SnGe7 [P-43m], (210) surface by r²SCAN => E_surf 1.0 J m⁻²
Y3GaTe2 [C2/m], neutral Te vacancy, Te-rich by r²SCAN+rVV10 => formation energy E_f 4.2 eV
HgFe2O4 (mercury ferrite) [Fd-3m] by r²SCAN+U+rVV10 => total magnetic moment per atom 0.0 μB/atom
Ir7Ga [Fm-3m] by PBEsol => ΔE_f -0.1 eV per atom
celestite (strontium sulphate) by r²SCAN => cell volume per atom 13 Å3/atom [experiment: volume = 12.83 Å³/atom (diffraction)]
ordered Hg0.5Cd0.5O [C2/m], carriers: both by HSE06 with spin-orbit coupling where it matters, averaged at 300 K, over all directions => average effective mass of holes with the HSE06 hybrid functional 1.23 m₀
lanthanum magnesium germanide LaMg6Ge2 [P4/mmm], (001)-oriented surface by RPBE => adsorption energy of atomic chlorine at the GGA-RPBE level -1.774 eV
Li2WF6 [P-31m] by r²SCAN+U => bulk elastic modulus 68 GPa
cesium zinc indium selenide CsZnInSe3 [Cmcm] by r²SCAN+rVV10 => cell volume per atom 29 Å3/atom
Sr-Ni-In compound Sr3Ni2In3 [C2/m], (100)-oriented surface by the study of adsorption in BEEF-vdW (on RPBE's structures) => BEEF-vdW ensemble spread of the H* binding energy 0.11 eV, BEEF-vdW ensemble spread of the O* binding energy 0.41 eV, BEEF-vdW ensemble uncertainty in the adsorption energy difference between H and O 0.32 eV
Rh-Ga compound Rh2Ga [Pnma] by HSE06 => theoretical bandgap 0.0 eV
KRuO4 [I41/a] by r²SCAN => maximum on-site magnetic moment 0.37 Bohr magnetons, magnetization 0.00 T [experiment: ordered moment = 0.57 μB (for Ru, estimated from a single weak magnetic reflection, at 3.5 K, by neutron diffraction, on a powder)]